According to DFT-r2SCAN, FeCaSrLiN$_{2}$ in P4$_{2}$/m, tetragonal has a ΔE$_{f}$ of -0.69 eV per atom. According to DFT-PBE, FeRbSiO$_{4}$ in P6$_{3}$, hexagonal has a ΔE$_{f}$ of -2.09 eV per atom. In the lab, LiCl (Fm-3m) shows a formation enthalpy of -408.6 kJ/mol (298 K). At the DFT-r2SCAN level, LiCl in P4$_{2}$/mnm, tetragonal shows a ΔE$_{f}$ of -2.06 eV per atom. At the r²SCAN+rVV10 level, RaBr$_{2}$ in Fm$\bar{3}$m, cubic shows a ΔE$_{f}$ of -2.49 eV per atom. At the DFT-PBE level, Fe$_{2}$MgGe$_{2}$ in I4/mmm, tetragonal shows a ΔE$_{f}$ of -0.05 eV per atom. At the DFT-r2SCAN level, MnAgO$_{4}$ in Imma, orthorhombic shows a ΔE$_{f}$ of -0.97 eV per atom. According to r²SCAN+rVV10, MnZnSe$_{2}$ in Pna2$_{1}$, orthorhombic has a ΔE$_{f}$ of -0.86 eV per atom. According to DFT-r2SCAN, Fe$_{2}$BaSbO$_{6}$ in P2$_{1}$/m, monoclinic has a ΔE$_{f}$ of -1.90 eV per atom. According to DFT-r2SCAN, Ir$_{9}$Mo$_{2}$U in R$\bar{3}$m, rhombohedral has a ΔE$_{f}$ of -0.41 eV per atom. According to DFT-r2SCAN, SrSnP in P4/nmm has a ΔE$_{f}$ of -0.87 eV per atom. At the DFT-PBE level, CuCa$_{2}$Si$_{3}$ in Pmma, orthorhombic shows a ΔE$_{f}$ of -0.51 eV per atom. At the DFT-r2SCAN level, Os$_{3}$ThNdSi$_{3}$ in P4/nmm, tetragonal shows a ΔE$_{f}$ of -0.74 eV per atom. According to r²SCAN+U, Li17Mn7O22(SeO3) in Cm has a ΔE$_{f}$ of -2.07 eV per atom. According to DFT-PBE, CeCo11Os in Imm2 has a ΔE$_{f}$ of -0.01 eV per atom. At the DFT-r2SCAN level, Fe$_{3}$MnO$_{8}$ in C2/m, monoclinic shows a ΔE$_{f}$ of -1.49 eV per atom. At the DFT-r2SCAN level, Be$_{2}$Cu$_{3}$Ni$_{3}$Mn$_{4}$ in P$\bar{6}$m2, hexagonal shows a ΔE$_{f}$ of -0.18 eV per atom. At the DFT-r2SCAN level, orthorhombic NpNiB4 in Cmmm, orthorhombic shows a ΔE$_{f}$ of -0.50 eV per atom. According to DFT-PBEsol, Zr2H3 in Ia-3d has a ΔE$_{f}$ of -0.55 eV per atom. At the DFT-r2SCAN level, Y$_{3}$SiBi$_{2}$ in Cmcm, orthorhombic shows a ΔE$_{f}$ of -0.94 eV per atom. At the r²SCAN+rVV10 level, AlAuTe$_{2}$ in I$\bar{4}$2d, tetragonal shows a ΔE$_{f}$ of -0.30 eV per atom. At the DFT-HSE06 level, Th$_{2}$AsON in Cmmm, orthorhombic shows a ΔE$_{f}$ of -2.41 eV per atom. At the DFT-r2SCAN level, Be$_{3}$CuNi$_{2}$ in P6/mmm, hexagonal shows a ΔE$_{f}$ of -0.12 eV per atom. According to DFT-r2SCAN, Mg$_{3}$B$_{2}$N$_{4}$ in I2$_{1}$3, cubic has a ΔE$_{f}$ of -1.01 eV per atom. In experiments on Mg2Ge (Fm-3m), the formation enthalpy is -120 kJ/mol (most negative of the published measurements). According to DFT-r2SCAN, cubic Mg$_{2}$Ge has a ΔE$_{f}$ of -0.35 eV per atom. According to DFT-r2SCAN, Ni$_{2}$CaSi$_{3}$ in I$\bar{4}$m2, tetragonal has a ΔE$_{f}$ of -0.50 eV per atom. Experiment gives Ag2GeS3 (Cmc21) a formation enthalpy of -198 kJ/mol (298 K, EMF). At the HSEsol level, Ag$_{2}$GeS$_{3}$ in Cmc2$_{1}$, orthorhombic shows a ΔE$_{f}$ of -0.31 eV per atom. At the r²SCAN+U level, orthorhombic KMnO2 in Pmmn, orthorhombic shows a ΔE$_{f}$ of -1.95 eV per atom. At the r²SCAN+U level, Mn$_{4}$NF$_{5}$ in P$\bar{1}$, triclinic shows a ΔE$_{f}$ of -2.17 eV per atom. At the DFT-r2SCAN level, CuLa$_{2}$O$_{4}$ in P6/mmm, hexagonal shows a ΔE$_{f}$ of -2.57 eV per atom. According to DFT-PBE, GaSi$_{2}$Te in P$\bar{3}$m1, trigonal has a ΔE$_{f}$ of -0.15 eV per atom. At the r²SCAN+D4 level, (SBr3)(SO3Cl) in P3 shows a ΔE$_{f}$ of -0.50 eV per atom. Measurements on BaO (cubic, Fm-3m) find a formation enthalpy of -548.1 kJ/mol (298 K). At the DFT-PBE level, BaO in Cmcm shows a ΔE$_{f}$ of -2.42 eV per atom.